Simulation summary

PBE gives AuNi7 [P4/mmm] an energy of formation of 0.1 eV/atom. WC gives Cs2NbO6Ta [Fm-3m] a mean electron mass of 0.40 m_e. PBEsol gives AsIn2P [Pm] a lattice constant a of 7.327 Å, a lattice constant b of 4.231 Å, a lattice constant c of 10.37 Å, a density of 5.200 g/cm³, a mean distance to the nearest neighbour of 2.574 Å and a β of the conventional cell of 90.02 °. r²SCAN+D3(BJ)-ATM gives MoSeTe [R3m] (shear strain of +4.5% between the [1-100] and [0001] directions) a lowest optical phonon at the zone centre (negative if imaginary) of 139.3 cm⁻¹, a mean electronic relative permittivity of 14.49 and a long-wavelength refractive index (mean over directions) of 3.806. RPBE+D3 predicts that CdTe [P63/mmc] has a density of states within about 0.2 eV of the Fermi level of 0.177 states/eV per atom and a mean Fermi velocity of 4.633 10⁵ m/s. r²SCAN+D3(BJ) gives CdSnO2 [P4mm] (at 0.5 GPa) a volume of 16 Å³/atom. r²SCAN+D3(BJ) gives As2GaIn2Sb [P3m1] a density of states within about 0.2 eV of the Fermi level of 0.054 states/eV per atom. optB88-vdW predicts that HfO2 [Pbcn] has a volume of 12 Å³/atom. In experiments on HfO2 (P21/c), the volume is 11.53 Å³/atom (diffraction). PBE predicts that HfP2V [Imm2] has a density of states within about 0.2 eV of the Fermi level of 0.743 states/eV per atom, a mean Fermi velocity of 2.105 10⁵ m/s, a spin polarisation near the Fermi level of -24.33 % and a largest spin moment on one atom of 0.365 μB. PBE predicts that RbLuTi2O6 [Amm2] has a density of 5.991 g/cm³, a mean distance to the nearest neighbour of 1.995 Å, a lattice constant a of 7.712 Å, a lattice constant b of 5.597 Å, a lattice constant c of 5.807 Å and a mean distance from the Rb site to its 20 nearest neighbours of 3.140 Å. LDA predicts that Ag2CuAl [P3m1] (at 5 GPa) has a density of states within about 0.2 eV of the Fermi level of 0.188 states/eV per atom. PBE+D3(BJ) predicts that Ga3InSe4 [P3m1] (-2.4% uniaxial deformation along [11-20]) has a lowest optical phonon at the zone centre (negative if imaginary) of 18.65 cm⁻¹. MACE-MPA-0 (machine-learned potential) gives Lu2MgO6Ti [P4/mmm] an energy of formation of -3.0 eV/atom. PBEsol gives Co2Ni2RuSi10 [R3m] (-1.5% uniaxial deformation along [1-100]) a volume of 13 Å³/atom. SevenNet-l3i5 (machine-learned potential) predicts that Cr3WMo2N6 [Cm] (-3% uniaxial strain along [010]) has an energy relative to the unstrained cell of 9.396 meV/atom and a uniaxial stress, positive in tension of -11.48 GPa. PBE+U gives LuMn3O7Sr2 [Pmmm] a largest spin moment on one atom of 4.250 μB. PBEsol predicts that CdS2Zn [P3m1] ((0001) in-plane biaxial strain of +0.5%) has a mean electron mass of 0.14 m_e. PBE gives tetragonal InSe2Tl a theoretical band gap of 0.7 eV. In experiments on it, the band gap is 1.1 eV. SevenNet-l3i5 (machine-learned potential) gives C2NbTi [R-3m] a volume of 11 Å³/atom. PBE gives B2Mo [P63/mmc] (at a pressure of 8 GPa) a volume of 9 Å³/atom. When B2Mo (P6/mmm) at ambient pressure is measured, the volume is 8.14 Å³/atom (diffraction). LDA gives B32 CdLi a volume of 17 Å³/atom. PBEsol predicts that Ga5InN8Sc2 [P-42m] (-2% uniaxial deformation along [001]) has an energy relative to the unstrained cell of 1.770 meV/atom and a uniaxial stress, positive in tension of -2.176 GPa. WC predicts that Bi2CaMg2 [P-3m1] (in the CaMg2Sb2 lattice) has a bulk modulus of 49 GPa. Experiment gives unstrained Bi2CaMg2 (P-3m1) a bulk modulus of 37 GPa (synchrotron XRD in a diamond anvil cell). PBEsol gives zinc-blende GaN [F-43m] a hole mass (harmonic mean over directions) of 0.353 m_e. In experiments on GaN (P63mc), the hole mass is 0.6 m_e (density-of-states). PBE gives a freestanding sheet of NbS4Ta a work function of 6.0 eV. PBE+D3(BJ) predicts that MoSSe [P-6m2] has a volume of 18 Å³/atom. LDA predicts that C4GeSi4Sn [P3m1] (biaxially strained by +1.6% in the (11-20) plane, cell otherwise fixed) has a density of states within about 0.2 eV of the Fermi level of 0.147 states/eV per atom. HSE06@PBE gives CdMgTe3Zn [P3m1] (biaxially strained by +1% in the (0001) plane, cell otherwise fixed) a theoretical smallest direct gap of 1.626 eV. PBEsol predicts that CdHfO7Si2 [C2] ((100) in-plane biaxial strain of -0.8%) has a longest distance from Cd to its first shell of neighbours of 2.257 Å and a strain normal to the (100) plane of 0.785 %. HSE06 predicts that Cl4CsIn [P42/nmc] (at a pressure of 2 GPa) has a theoretical band gap of 5.1 eV. LDA predicts that As6Bi5Sb [Cm] has a density of states within about 0.4 eV of the Fermi level of 0.201 states/eV per atom. PET-MAD-S 1.6 (machine-learned potential) predicts that L12 Al3Ti [Pm-3m] has an energy of formation of -0.4 eV/atom. As measured, Al3Ti (I4/mmm) has a formation enthalpy of -146.44 kJ/mol, or -0.37944 eV/atom (298 K).